Calculated properties

InAlN₂ (R3m, #160) was studied in LDA (remark: doubtful: it includes the strain energy of another functional's geometry), where its formation enthalpy equals -1.00 eV atom⁻¹. Within PBE, WMoN₂(112̄0) (P6₃/mmc, #194) (film 7.2 angstroms in thickness) is found to have a near-Fermi-level density of states (DOS, window half-width ≈ 0.2 eV) of 0.586 states/eV per atom. Within LDA, a neutral palladium-site vacancy in LiPd₂Sn (Fm3̄m, #225) (32-atom supercell) is found to have a near-Fermi-level density of states (DOS, window half-width ≈ 0.4 eV) of 0.383 states/eV per atom. Within PBEsol, Na₂TaNbO₆ (R3, #146) is found to have an electron effective mass m* of 0.61 m₀. HfTiO₄(001) (P2/c, #13) (film 5.1 angstroms in thickness) was studied in r2SCAN, where its electron affinity χ equals 3.00 eV. BeSiP₂ (R3m, #160) was studied in PET-OMAD-S (machine-learned potential), where its formation enthalpy equals -0.32 eV atom⁻¹. C49-TiSi₂(100) (film 7.0 angstroms in thickness) was studied in PBEsol, where its surface energy per unit area equals 2.23 J/m2. Within r2SCAN, phosphorus-site sulfur in Al₂NP (R3̄m, #166) (1 out of 7) is found to have a near-Fermi-level density of states (DOS, window half-width ≈ 0.4 eV) of 0.152 states/eV per atom. A 2D sheet of In₃GaSe₃S (Cm, #8) (1-layer) was studied in r2SCAN+D4, where its electron effective mass m* equals 0.23 m₀. Within PBE, the (10-10) surface of wurtzite GaP (P63mc) (6.7 Å film) is found to have an electron affinity χ of 3.77 eV. Experiment gives GaP (F-43m) an electron affinity of 3.61 eV. Within PBEsol, the (010) surface of VSi (Amm2) (10.5 Å film) is found to have a near-Fermi-level density of states (DOS, window half-width ≈ 0.2 eV) of 0.691 states/eV per atom. bcc Ta(110) (film 13.9 angstroms in thickness) was studied in WC, where its vacuum work function equals 4.83 eV. As measured, it has a work function of 4.8 eV (bcc, (110) face).